tetragonal Ga2IrTi5 in I4/mmm
functional: optB88-vdW
density of states within about 0.2 eV of the Fermi level: 0.712 states/eV per atom

SrNi2P2 in I4/mmm
functional: rSCAN
density of states within about 0.2 eV of the Fermi level: 0.596 states/eV per atom

monoclinic GeSbTe3 in P2_1/m, +0.75% shear deformation between [010] and [100]
functional: HSE06 hybrid DFT
computed band gap: 0.00 eV

cubic TaRb2Br6 in Fm-3m
functional: DFT (PBEsol)
energy of formation: -1.45 eV per atom

rhombohedral FeCr3Nb2 in R-3m
functional: MACE-MPA-0 (machine-learned potential)
lowest optical phonon at the zone centre (negative if imaginary): 86.26 cm⁻¹

orthorhombic Al2Fe3Mn in Cmmm, at a pressure of 8 GPa
functional: r2SCAN meta-GGA
density of states within about 0.2 eV of the Fermi level: 0.971 states/eV per atom
spin polarisation near the Fermi level: -15.26 %
largest spin moment on one atom: 2.156 μB

tetragonal uranium diantimonide in P4/nmm, uniaxial strain ε = +1.5% along [110]
functional: HSE06 hybrid DFT
computed band gap: 0.00 eV
experiment: unstrained USb2 (P4/nmm): band gap 0 eV (a metal, no gap)

monoclinic SnPt4Zr4GeSi2 in Pm, uniaxial strain ε = +1.2% along [001]
functional: PBE0-1/3
computed smallest direct gap: 2.544 eV

tetragonal CrNbN in P4/nmm, biaxially strained by -0.8% in the (100) plane
functional: r2SCAN meta-GGA
density of states within about 0.2 eV of the Fermi level: 0.363 states/eV per atom
energy relative to the unstrained cell: 2.554 meV/atom
mean in-plane stress, positive in tension: -4.514 GPa

CeIr3 in R-3m, +1.6% uniaxial strain along [11-20]
functional: r2SCAN meta-GGA
density of states within about 0.4 eV of the Fermi level: 1.412 states/eV per atom
energy relative to the unstrained cell: 2.069 meV/atom
uniaxial stress, positive in tension: 2.401 GPa

Sn3C2Si3 in P3m1
functional: r2SCAN meta-GGA
computed band gap: 0.00 eV

trigonal GaBiSeO6 in P312
functional: DFT-LDA
mean electron mass: 0.76 electron masses

trigonal BiSn2Au6Ni3 in P3m1
functional: HSE03
volume: 18.4 Å³ per atom

tetragonal CrV4S4 in I4/m
functional: PET-OMat-S (machine-learned potential)
elastic constant C44: 103.0 GPa
Poisson's ratio (Hill average): 0.234
longitudinal speed of sound in a polycrystal: 6.568 km/s
transverse speed of sound in a polycrystal: 3.869 km/s
elastic Debye temperature: 529.8 K

NiTi2S4 in C2/m
functional: HISS
volume: 15.9 Å³ per atom

orthorhombic Sc3LaO6 in Imm2, biaxially strained by +1% in the (010) plane
functional: r2SCAN meta-GGA
longest distance from O to its first shell of neighbours: 2.234 Å
strain normal to the (010) plane: -0.863 %

tetragonal titanium digermanide in I4/mmm
functional: OFR2
energy of formation: -0.23 eV per atom

tetragonal Ni5Fe2Cr in I4/mmm, biaxially strained by -2% in the (001) plane
functional: DFT (PBEsol)
remark: doubtful
strain normal to the (001) plane: 1.994 %

monoclinic Ni6PtPd3 in Pm, ordering with Pm symmetry, 54% of pairs unlike
functional: HSE06 hybrid DFT
computed band gap: 0.00 eV

Zn4Cd6SeSTe8 in P1, -0.5% biaxial strain in the (001) plane
functional: DFT (PBEsol)
hole mass (harmonic mean over directions): 0.160 m_e
energy relative to the unstrained cell: 0.370 meV/atom
mean in-plane stress, positive in tension: -0.319 GPa

rhombohedral GaRhRuMn in R3m, at a pressure of 6 GPa
functional: r2SCAN meta-GGA
volume: 13.1 Å³ per atom

Hf2CrIr in P4/mmm
functional: r2SCAN meta-GGA
density of states within about 0.2 eV of the Fermi level: 0.548 states/eV per atom
mean Fermi velocity: 3.700 10⁵ m/s
spin polarisation near the Fermi level: -55.19 %
shear modulus (Hill average): 69.94 GPa
Young's modulus (Hill average): 185.1 GPa
elastic constant C11: 226.6 GPa

orthorhombic SnAg2PbS4 in I222
functional: MGGAC
hole mass (harmonic mean over directions): 0.488 m_e

β-cristobalite SiO2 in I-42d, -2.4% biaxial strain in the (100) plane
functional: HSE06 hybrid DFT
computed band gap: 7.82 eV
experiment: unstrained SiO2 (P3221): optical gap 9.65 eV (low-loss EELS onset)